Simulation summary

In6S7 (P21/m), on the r2SCAN structure; r²SCAN0; calculated E_g^dir: 1.57 eV; vs observed: band gap 0.64 eV (single crystal, electrical conductivity and Hall coefficient against temperature)